First-principles data

ordered ZnS0.5Se0.5 [P3m1] | GW (G₀W₀@PBEsol) | calculated lowest direct bandgap 2.508 eV
Hf3SnO8 [P-4m2] | GW (G₀W₀@PBE) | calculated lowest direct bandgap 4.057 eV
1:2 ordered perovskite Ba3MgNb2O9, uniaxial [0001] strain of -3.6% | GGA-PBEsol | calculated lowest direct bandgap 2.881 eV
In5AlN6 [Cm] | PBE0@PBE (remark: doubtful: the smearing may have much effect on the result) | calculated lowest direct bandgap 1.691 eV
MgSiO3 [R32], uniaxial [1-100] strain of +2.4% | PBE+D3(BJ) | calculated lowest direct bandgap 4.929 eV [expt.: unstrained MgSiO3 (enstatite, Pbca): band gap 8.8 eV (300 K, normal-incidence specular reflectance)]
Bi5SbTe9, sheet, +1% biaxial strain in its plane | HSEsol | calculated lowest direct bandgap 1.497 eV
TiMoS4 [Cm] | GFN1-xTB (tight binding) (remark: doubtful: it relaxed to a cell whose proportions differ from the given one's by over 8%) | calculated lowest direct bandgap 0.019 eV
In2GaAl3N6 [Cm] | AM05 | calculated lowest direct bandgap 1.443 eV
Cs2Cu2Br5I [Fmm2] | TPSS (remark: doubtful: the gap is so narrow that the bands may be crossed or inverted) | calculated lowest direct bandgap 0.176 eV
Sc3AlIn2N6 [C2/m] | PW91 | calculated lowest direct bandgap 0.979 eV
ordered AlAs0.4Sb0.6 [I-4m2], biaxial ε_∥ = +0.5%, (001) plane | HSE | calculated lowest direct bandgap 1.501 eV
YGaP2 [P3m1], lattice fixed to that of InGaP2 | GGA-PBE | calculated lowest direct bandgap 1.294 eV
ordered Sn0.5Ge0.5O2 [P-42_1m] | GGA-PBEsol | calculated lowest direct bandgap 0.600 eV
Ga5Al3Se8 [P3m1], -1% biaxial strain in the (0001) plane | HSE06@PBE | calculated lowest direct bandgap 2.339 eV
Cs4BiNbBr12 [R-3m], on the lattice of Cs4BiNbI12 | GGA-PBEsol | calculated lowest direct bandgap 0.942 eV
AlB5N6 [P3m1] | GW (G₀W₀@PBE) | calculated lowest direct bandgap 6.343 eV
ordered Hf0.5Ti0.5O2 [Cm] | r²SCAN | calculated lowest direct bandgap 3.619 eV
RbGeBrI2 [Cm], +1.2% uniaxial strain along [001] | GGA-PBEsol | calculated lowest direct bandgap 0.766 eV
NbWReS6, sheet, +1% in-plane uniaxial strain perpendicular to the shortest lattice vector | HSE06@PBE | calculated lowest direct bandgap 1.865 eV
WMoS3Se [P3m1], uniaxial [1-100] strain of -1.5% | PBE+D3(BJ) | calculated lowest direct bandgap 1.492 eV
PbZnS2 [R-3m] | r²SCAN0 (remark: doubtful: the step to a band edge, which was taken from another method's bands, may not hold here) | calculated lowest direct bandgap 2.359 eV
TiO2 [Pnma] | HSEsol | calculated lowest direct bandgap 4.699 eV [expt.: TiO2 (anatase, I41/amd): smallest direct gap 3.5 eV]
wurtzite CdS [P63mc] | GGA-PBE | calculated lowest direct bandgap 1.103 eV [expt.: band gap 2.4 eV (bulk)]
ordered Ge0.2Si0.8C [R3m] | GFN1-xTB (tight binding) | calculated lowest direct bandgap 3.192 eV
Te2MoO9 [Cmmm] | GGA-PBE | calculated lowest direct bandgap 1.506 eV
ordered Sn0.2Si0.8C [I-4m2], biaxial ε_∥ = +0.75%, (001) plane | PBE0 | calculated lowest direct bandgap 2.817 eV
hexagonal BN, biaxial ε_∥ = -3%, (0001) plane | GW (G₀W₀@PBE) | calculated lowest direct bandgap 5.466 eV [expt.: BN (hexagonal (h-BN), P63/mmc): smallest direct gap 6.45 eV (film, doped, 300 K, photocurrent excitation spectroscopy)]
rutile SnO2 [P42/mnm] | r²SCAN+D3(BJ) | calculated lowest direct bandgap 1.705 eV [expt.: band gap 3.47 eV (298 K)]
ordered PbS0.5Se0.5 [R-3m], applied [1-100]–[0001] shear of +3% | GGA-PBEsol | calculated lowest direct bandgap 0.346 eV [expt.: unstrained PbS0.5Se0.5 (alloy, Fm-3m): band gap 0.33 eV (300 K)]
GeSe2 [I-42d] | HSE06@PBE | calculated lowest direct bandgap 2.499 eV [expt.: GeSe2 (P21/c): band gap 2.5 eV (crystalline)]
Ba2ScNbO6 [Pmm2] | HSE | calculated lowest direct bandgap 2.482 eV
ilmenite-type LiNbO3 [R-3] | GGA-PBE | calculated lowest direct bandgap 3.950 eV [expt.: LiNbO3 (R3c): smallest direct gap 3.8 eV (single crystal, optical absorption)]